Computed values

Crystal  Space group  System  Method  Formation energy per atom [eV atom⁻¹]  observed
Mo5Ta3  Immm  -  DFT (r2SCAN)  -0.19  -
GeSc2Te  P63/mmc  nonmagnetic calculation  r2SCAN+rVV10  -1.22  -
AgGaHg2Se4  I-42m  -  hybrid DFT (HSE06)  -0.45  -
AgAlSe4Zn2  I-42m  -  r2SCAN+rVV10  -0.76  -
As4InTe7  P-3m1  -  r2SCAN+rVV10  -0.04  -
SrBi4Ti4O15  Cmc21  -  hybrid DFT (HSE06)  -2.36  -
Mo2Nb3Ta2  I4mm  -  DFT (r2SCAN)  -0.10  -
AlSiS  R-3m  -  r2SCAN+rVV10  -0.68  -
orthorhombic N2SiZn  -  -  hybrid DFT (HSE06)  -0.88  -
GaN3Ti4  P63/mmc  -  DFT (r2SCAN)  -1.66  -
CdMg3S4  P-43m  -  r2SCAN+rVV10  -1.43  -
CuLi2Sb  F-43m  -  DFT (r2SCAN)  -0.48  -
PdSn  P63/mmc  -  DFT (r2SCAN)  -0.49  -
KS2Tm  R-3m  -  r2SCAN+rVV10  -2.21  -
BaLa2O4  Fd-3m  -  DFT (r2SCAN)  -3.41  -
Nb2Pd  I4/mmm  -  DFT (r2SCAN)  -0.01  -
PSb3Sn2Zn2  C2  -  DFT (r2SCAN)  -0.13  -
F2Ge  P212121  -  r2SCAN+rVV10  -2.20  formation enthalpy = -157.35 kcal/mol, or -2.2745 eV/atom (298 K)
Ba2O6SbYb  Fm-3m  -  DFT (r2SCAN)  -2.85  -
CdCsErTe3  Cmcm  -  DFT (r2SCAN)  -1.29  -
O8Pb2Ti3  P21/m  -  r2SCANh  -2.68  -
SbSe7Sn4  Cm  -  r2SCAN+rVV10  -0.39  -
TaGa2  I41/amd  -  DFT (r2SCAN)  -0.17  -
Cu3PtSr4  Pmm2  -  DFT (r2SCAN)  -0.29  -
As2CaGdPd2  Pmn21  -  DFT (r2SCAN)  -1.16  -
MnNbPd6  P4/mmm  -  DFT (r2SCAN)  -0.40  -
HfZr3  P63/mmc  -  DFT (r2SCAN)  0.01  -
AuCu3-type Pt3Y  -  -  DFT-PBEsol  -0.99  formation enthalpy = -347.6 kJ/mol, or -0.9007 eV/atom (direct synthesis calorimetry)
HfTi2N2  R-3m  -  DFT (r2SCAN)  -1.61  -
rock-salt TbTe  -  -  DFT-PBEsol  -1.37  formation enthalpy = -340 kJ/mol, or -1.762 eV/atom (powder, 298 K, EMF of concentration cells)
MnO6Sn2  Pbcn  -  r2SCAN+U  -1.89  -
CuGePS  Pca21  -  r2SCAN+rVV10  -0.28  -